HfO2 (space group Pca21), (100) facet, slab thickness = 10.4 Å | HSE06@PBE (remark: doubtful: a label or description may not fit the structure that was computed) | calculated smallest direct gap: 5.982 eV [experiment: bulk HfO2 (monoclinic, P21/c): smallest direct gap = 5.61 eV (powder, 300 K, diffuse reflectance)]
Al2BAs3 (space group P3m1), (11-20) facet, slab thickness = 9.5 Å | PET-MAD-S 1.6 (machine-learned potential) | surface energy: 0.68 J/m2
InGaAlAs3 (space group P3m1), (11-20) surface, 4.1 Å film | DFT-PBE | calculated band gap: 1.73 eV
ordered Ge0.875Si0.125 (space group P3m1) | DFT-PBE | calculated gap between filled and empty levels: 0.111 eV
WReO6 (space group P4/mmm), Nb substituting for W, 1 in 4 | PET-MAD-S 1.6 (machine-learned potential) | substitution energy: -0.88 eV
LaGe2TaO8 (space group I-4m2) | DFT (r2SCAN) (remark: doubtful) | hole mass (harmonic mean over directions): 0.848 m_e
Ni4AuCuSn2 (space group R-3m) | DFT (LDA) (remark: doubtful: it includes the strain energy of another functional's geometry) | formation energy: -0.14 eV/atom
Ni2AlBi (space group Pmn21), (100) facet, slab thickness = 7.9 Å | DFT (LDA) | work function: 4.60 eV
Sc2AlN3 (space group P-3m1), (10-10) facet, slab thickness = 8.1 Å | DFT-PBE | mean distance to the nearest neighbour: 2.010 Å | distance between the film's outermost nuclei: 6.782 Å | shortest distance between two atoms: 1.893 Å
matlockite-type SrFCl (space group P4/nmm), (100) facet, slab thickness = 10.4 Å | DFT-PBE | mean distance to the nearest neighbour: 2.634 Å | distance between the film's outermost nuclei: 8.818 Å | shortest distance between two atoms: 2.361 Å
MnBi2Te4 (space group R-3m) | rSCAN | largest spin moment on one atom: 4.333 μB [experiment: ordered moment = 4.04 μB (for Mn, 10 K, neutron powder diffraction)]
TiSnSSe3 (space group Pm), Sc_Ti center, 12.5% Sc-doped | DFT (LDA) (remark: doubtful) | density of states within about 0.4 eV of the Fermi level: 0.334 states/eV per atom
TiIrO4 (space group Cmmm), N_O center (next to 2 Ir and 1 Ti), 6.25% N-doped | DFT (r2SCAN) | density of states within about 0.4 eV of the Fermi level: 0.339 states/eV per atom
CuGaOS (space group P3m1) | revPBE | density of states within about 0.2 eV of the Fermi level: 0.309 states/eV per atom
Co2PtNiAl4 (space group P4/mmm) | PET-OMat-S (machine-learned potential) | shear modulus (Hill average): 68.28 GPa | Young's modulus (Hill average): 180.9 GPa | elastic constant C11: 250.6 GPa | elastic constant C12: 106.2 GPa | elastic constant C13: 158.4 GPa | elastic constant C33: 197.4 GPa
MnFePdSi (space group F-43m), (110) surface, 8.2 Å film | DFT-PBEsol | magnetic moment: 1.15 μB/atom
SnSi4C5 (space group Imm2) | GFN1-xTB (tight binding) (remark: doubtful) | electron effective mass: 0.43 m_e
SrCu2B2O6 (space group I4/mcm) | MACE-MPA-0 (machine-learned potential) (remark: not the ground state) | formation energy: -2.05 eV/atom
Na3Ag2Cl5 (space group Immm), (010) surface, 11.0 Å film | PBE+D3(BJ) (remark: doubtful: it includes the strain energy of another functional's geometry) | surface energy: 0.32 J/m2
MnPdGe (space group P-62m) | DFT (r2SCAN) | density of states within about 0.4 eV of the Fermi level: 0.322 states/eV per atom | spin polarisation near the Fermi level: -16.60 % | largest spin moment on one atom: 3.738 μB
TaWS3Te (space group P3m1), Sb_Ta center, sublattice concentration 1/4 | rev-vdW-DF2 | density of states within about 0.4 eV of the Fermi level: 0.300 states/eV per atom
Bi2S2Se (space group P2/m) | optB88-vdW | electron effective mass: 0.15 m_e
Nb2S5 (space group C2), (100) facet, slab thickness = 19.5 Å | DFT-PBE | electron affinity: 5.63 eV
alpha-AgGaO2 (space group R-3m), (11-20) surface, 9.0 Å film | HSE06@PBE | calculated smallest direct gap: 1.938 eV [experiment: bulk AgGaO2 (β, Pna21): band gap = 2.1 eV]